DFT results

r2SCAN run on ScHf2GeSi2 in Cmcm, orthorhombic finished: heat of formation = -0.83 eV atom⁻¹
r2SCAN run on Li2Gd4Bi8O19 in C2, monoclinic finished: heat of formation = -2.07 eV atom⁻¹
r2SCAN+rVV10 run on Bi2MoO5Cl2 in C2/m finished: heat of formation = -1.67 eV atom⁻¹
r2SCAN run on Cu29Be3Ge4 in C2/m, monoclinic finished: heat of formation = -0.01 eV atom⁻¹
r2SCAN run on Sc6Co2Ga in Immm, orthorhombic finished: heat of formation = -0.30 eV atom⁻¹
r2SCAN run on GdMg11FeSi11O36 in Pm, monoclinic finished: heat of formation = -2.77 eV atom⁻¹
r2SCAN+rVV10 run on Ba2AgInTe4 in I-42m, tetragonal finished: heat of formation = -1.20 eV atom⁻¹
r2SCAN run on Nb20Co3Pt6Al in Pm, monoclinic finished: heat of formation = -0.40 eV atom⁻¹
r2SCAN run on Zr2Ti3N6 in Cmmm, orthorhombic finished: heat of formation = -1.72 eV atom⁻¹
r2SCAN+D4 run on 3R-tantalum diselenide in R3m, rhombohedral finished: heat of formation = -0.95 eV atom⁻¹
r2SCAN run on hexagonal close-packed titanium finished: heat of formation = 0.02 eV atom⁻¹
r2SCAN run on ZrRhAs in Pnma, orthorhombic finished: heat of formation = -1.17 eV atom⁻¹
r2SCAN run on KSn2I4Br in I4/mcm, tetragonal finished: heat of formation = -0.88 eV atom⁻¹
r2SCAN run on Ti4CuAu3 in P4/nmm finished: heat of formation = -0.39 eV atom⁻¹
r2SCAN run on FePd2 in P-3m1 finished: heat of formation = -0.11 eV atom⁻¹
r2SCANh run on Cd3Zn7Al4Se15 in P1, triclinic finished: heat of formation = -0.89 eV atom⁻¹
r2SCAN+rVV10 run on Pr3IrTe4 in Cc, monoclinic finished: heat of formation = -1.50 eV atom⁻¹
r2SCAN run on ZrPdAu2 in Pmmn, orthorhombic finished: heat of formation = -0.67 eV atom⁻¹
r2SCAN run on CaCoZr2O6 in R-3, rhombohedral finished: heat of formation = -3.06 eV atom⁻¹
r2SCAN run on Mg3In28CrN32 in P3m1, trigonal finished: heat of formation = -0.17 eV atom⁻¹
r2SCAN run on K2SnS3 in Pnma finished: heat of formation = -1.07 eV atom⁻¹
r2SCAN+rVV10 run on Cs4Nb20S41 in P3m1, trigonal finished: heat of formation = -1.32 eV atom⁻¹
r2SCAN run on NaCaOF in P4/mmm, tetragonal finished: heat of formation = -3.03 eV atom⁻¹
r2SCAN run on MnGa3Nb11WO36 in P1 finished: heat of formation = -2.63 eV atom⁻¹
vdW-DF3-opt2 run on RbPb2I4Br in C2/m, monoclinic finished: heat of formation = -0.92 eV atom⁻¹
r2SCAN run on LiCu3Co6O12 in P-31m finished: heat of formation = -1.21 eV atom⁻¹
r2SCAN run on Y2BiSb in R-3m, rhombohedral finished: heat of formation = -1.26 eV atom⁻¹
r2SCAN run on Mo3NiPt2 in Pmma, orthorhombic finished: heat of formation = -0.21 eV atom⁻¹
r2SCAN+U run on Ca4Ni3V(P2O7)4 in P1 finished: heat of formation = -2.65 eV atom⁻¹
PBEsol run on Ti5Ge3 in I4/mcm, tetragonal finished: heat of formation = -0.73 eV atom⁻¹; vs experimental value: Ti5Ge3 (P63/mcm): formation enthalpy -558 kJ/mol (give or take 0.052, by the third law with an estimated entropy, at 298 K, by Knudsen effusion mass spectrometry)
HSE06 run on Sc5ZrGe3Se3 in Cm, monoclinic finished: heat of formation = -1.34 eV atom⁻¹
r2SCAN run on Ba3ZnO4 in P4/mmm, tetragonal finished: heat of formation = -2.47 eV atom⁻¹